In experiments on Co (Fm-3m), the saturation magnetisation is 1.759 T (γ). In experiments on Co (cubic close-packed (fcc), nanocrystalline, Fm-3m), the ordered moment is 1.8 μB (film, 21.6 nm, for Co, 300 K, SQUID magnetometry). Within DFT-r2SCAN, face-centered cubic Co is found to have a largest site-resolved magnetic moment of 1.95 μ_B, a Js of 1.98 T, a magnitude of the spin polarization at the Fermi level of 59 % and an E(lowest non-FM order) − E(FM) of 267 meV per magnetic atom.

Cu5(AsO4)3 (C2/c) was studied in r2SCAN+U, where its largest site-resolved magnetic moment equals 0.74 μ_B, its Js equals 0.00 T and its E(lowest non-FM order) − E(FM) equals -27 meV per magnetic atom.

Pt2AlO6 (P42/mnm, #136) was studied in DFT-r2SCAN (remark: the magnetic order is undecided), where its largest site-resolved magnetic moment equals 0.12 μ_B, its Js equals 0.09 T, its magnitude of the spin polarization at the Fermi level equals 5 % and its E(lowest non-FM order) − E(FM) equals 3 meV per magnetic atom.

Within DFT-HSE06, GdTaO3 (Amm2, #38) is found to have a largest site-resolved magnetic moment of 6.86 μ_B, a Js of 0.00 T and an E(lowest non-FM order) − E(FM) of -3 meV per magnetic atom.

Within DFT-r2SCAN, V2O (P42/mnm, #136) is found to have a largest site-resolved magnetic moment of 1.18 μ_B, a Js of 0.00 T, a magnitude of the spin polarization at the Fermi level of 0.00 % and an E(lowest non-FM order) − E(FM) of -50 meV per magnetic atom.

AcTiO3 (I4/mcm, #140) was studied in DFT-r2SCAN, where its largest site-resolved magnetic moment equals 0.52 μ_B, its Js equals 0.00 T, its magnitude of the spin polarization at the Fermi level equals 0.00 % and its E(lowest non-FM order) − E(FM) equals -6 meV per magnetic atom.

Ca5Fe2N4 (P4/ncc, #130) was studied in DFT-r2SCAN (remark: the magnetic order is undecided), where its largest site-resolved magnetic moment equals 2.46 μ_B, its Js equals 0.00 T and its E(lowest non-FM order) − E(FM) equals -1 meV per magnetic atom.

Within r2SCAN+U, GeVO3 (R-3, #148) is found to have a largest site-resolved magnetic moment of 2.17 μ_B, a Js of 0.00 T and an E(lowest non-FM order) − E(FM) of -224 meV per magnetic atom.

Within DFT-HSE06, TiTaO4 (P-421m, #113) is found to have a largest site-resolved magnetic moment of 0.69 μ_B, a Js of 0.00 T and an E(lowest non-FM order) − E(FM) of -3 meV per magnetic atom.

BaSrCuO3 (Imm2) was studied in r2SCAN+U, where its largest site-resolved magnetic moment equals 0.51 μ_B and its Js equals 0.00 T.

ZnNi3O5 (Pbcm) was studied in r2SCAN+U (remark: the magnetic order is undecided), where its largest site-resolved magnetic moment equals 1.43 μ_B, its Js equals 0.56 T, its magnitude of the spin polarization at the Fermi level equals 100 % and its E(lowest non-FM order) − E(FM) equals 0.0 meV per magnetic atom.

pseudobrookite Fe2TiO5 was studied in r2SCAN+U, where its largest site-resolved magnetic moment equals 3.90 μ_B, its Js equals 0.00 T and its E(lowest non-FM order) − E(FM) equals -116 meV per magnetic atom.

TiTaNb4Sn2 (P-4m2) was studied in DFT-r2SCAN, where its largest site-resolved magnetic moment equals 0.42 μ_B, its Js equals 0.00 T, its magnitude of the spin polarization at the Fermi level equals 0.00 % and its E(lowest non-FM order) − E(FM) equals -8 meV per magnetic atom.

Within r2SCAN+U+rVV10, VF2 (P-3m1, #164) is found to have a largest site-resolved magnetic moment of 2.27 μ_B, a Js of 0.00 T and an E(lowest non-FM order) − E(FM) of -11 meV per magnetic atom.

Within r2SCAN+rVV10, ScHf4GaSb2 (I4/mcm, #140) is found to have a largest site-resolved magnetic moment of 0.21 μ_B, a Js of 0.02 T, a magnitude of the spin polarization at the Fermi level of 12 % and an E(lowest non-FM order) − E(FM) of 25 meV per magnetic atom.

Within DFT-r2SCAN, Ni2RhIr2 (Immm, #71) (remark: the magnetic order is undecided) is found to have a largest site-resolved magnetic moment of 0.56 μ_B, a Js of 0.27 T, a magnitude of the spin polarization at the Fermi level of 17 % and an E(lowest non-FM order) − E(FM) of 0.0 meV per magnetic atom.